compound	space group	expt.	theory	remark	E_f [eV per atom]
Ga2TeSe	Pm	-	PET-OMAD-S+D3(BJ) (machine-learned potential)	-	-0.37
SrPtAl2Si	I4mm	-	r²SCAN+rVV10	doubtful: it includes the strain energy of another functional's geometry	-0.84
VTaMgO2F8	Cm, No. 8	-	HSE06+D3(BJ)	-	-3.07
Ba2TiSnO6	Fm-3m	-	AM05	-	-2.84
LaAlGa2O6 (lanthanum aluminum gallium oxide)	R-3, No. 148	-	AM05	-	-2.55
BaSr2AlO	P4/mmm	-	SevenNet-0 (machine-learned potential)	-	-1.16
MoW3Se2Te6	P3m1, No. 156	-	SCAN+rVV10	-	-0.18
ordered SnS0.4Se0.6	R-3m, No. 166	-	r2SCAN	-	-0.41
Ti6Ga2C	P-62m	-	PBEsol	-	-0.49
Hf2PtH2 (hafnium platinum hydride)	I4/mmm, No. 139	-	HSE06	-	-0.75
Rh5Sn	Cmmm	-	LDA	-	-0.16
ordered Si0.75Ge0.25N	Pm, No. 6	-	RPA@r²SCAN	-	-0.68
SrErIr4 intermetallic	F-43m, No. 216	-	r2SCAN	-	-0.59
FePd2Cu intermetallic	P4/mmm, No. 123	-	rev-vdW-DF2	-	-0.08
orthorhombic GeS	Pnma	formation enthalpy -69 kJ/mol (298 K)	rVV10	-	-0.43
GdOF	P4/nmm	GdOF (R-3m): formation enthalpy -1201 kJ/mol (powder, 298 K, oxide melt drop solution calorimetry)	HSE06	-	-3.81
Sc3In2Al	P4/mmm	-	r²SCAN+SOC	-	-0.53
Al3In4N2Sb5	R3m, No. 160	-	HSE06	-	0.11
BaF2	P63/mmc	BaF2 (fluorite type, Fm-3m): formation enthalpy -287 kcal/mol (298 K)	BLYP	-	-3.91
SnTi2Se6 (tin titanium selenide)	R-3, No. 148	-	LDA	doubtful: it includes the strain energy of another functional's geometry	-0.79
Zr6CuGa intermetallic	Pm-3, No. 200	-	HSE06	doubtful: it includes the strain energy of another functional's geometry	-0.13
MgTiRhAl intermetallic	F-43m, No. 216	-	TM	-	-0.54
Mg2NiIr intermetallic	Fm-3m, No. 225	-	HSE06	doubtful: it includes the strain energy of another functional's geometry	-0.33
Be2CdZnO4	P3m1	-	PBEsol	-	-1.80
HgSiF6	R-3, No. 148	-	LDA	-	-2.73
Mg4CuZn intermetallic	I422, No. 97	-	PET-OMat-S (machine-learned potential)	-	-0.10
SrFeIrSe6 (strontium iron iridium selenide)	P312, No. 149	-	r2SCAN	doubtful	-0.55
LuAu4 intermetallic	I4/mmm, No. 139	-	PBEsol	-	-0.47
IrSiTe	P21/c	-	AM05	-	-0.53
Ti2NbZn intermetallic	I4/mmm, No. 139	-	r²SCAN+SOC	-	-0.09
Na2AlInH8 (sodium aluminum indium hydride)	Amm2, No. 38	-	PBEsol	-	-0.05
Rb3YBr6	R-3	-	SevenNet-0 (machine-learned potential)	-	-1.97